BaCaGeS4 (space group P21/m), neutral Ca vacancy, 56-atom cell / hybrid DFT (HSE06) / calculated widest gap near the Fermi level: 3.385 eV
NiWO4 (space group P2/c), Hf substituting for W, 1 in 4 / PBEsol+U (remark: not the ground state) / calculated widest gap near the Fermi level: 1.170 eV / calculated gap between filled and empty levels: 0.000 eV; vs measured: NiWO4 (P2/c): optical gap 3.0 eV (from a Tauc plot that assumes an indirect gap, at room temperature, by optical absorption, on a platelet of compacted powder)